First-principles data

Formula & Symmetry & Case & Theory & Result & measured \\
\hline
Pd2In3 & #164 & - & r2SCAN & unit-cell edge length a 4.557 Å; lattice parameter c 5.572 Å; crystallographic density D_x 9.235 g cm⁻³; mean nearest-neighbour (NN) spacing 2.757 Å; average distance from Pd to its 11 nearest neighbors 2.892 Å & a = 4.537, c = 5.508 Å \\
TaSe2 & - & 2D sheet, 2L, θ = 0°, Se aligned over a deeper Se atom & r2SCAN+D3(BJ) & unit-cell edge length a 3.488 Å; mean nearest-neighbour (NN) spacing 2.591 Å; vertical height h between the lowest and highest atoms 9.545 Å; interlayer separation d (center to center) 6.280 Å & - \\
YNi2In & #51 & - & PBEsol & unit-cell edge length a 5.023 Å; length of lattice vector b 3.953 Å; lattice parameter c 6.935 Å; crystallographic density D_x 7.746 g cm⁻³; mean nearest-neighbour (NN) spacing 2.540 Å; average distance from Y to its 13 nearest neighbors 3.050 Å & - \\
GaAlSeS & - & 2D sheet, bilayer, one layer rotated by 180°, Se directly above Se & HSE06+D3 & unit-cell edge length a 3.666 Å; mean nearest-neighbour (NN) spacing 2.385 Å; vertical height h between the lowest and highest atoms 12.76 Å; interlayer separation d (center to center) 8.074 Å & - \\